First-principles data

Pt$_{2}$AuCu (space group P4mm, No. 99) / r2SCAN-L / volume: 15 Å^3/atom
BeLiVO$_{4}$ (space group I-4, No. 82) / DFT-r2SCAN / volume: 11 Å^3/atom
rocksalt gallium(III) arsenide / r2SCAN+rVV10 / volume: 19 Å^3/atom; vs experiment: GaAs (F-43m): volume 22.59 Å³/atom (diffraction)
D03 triiron aluminide / DFT (LDA) (remark: doubtful) / volume: 11 Å^3/atom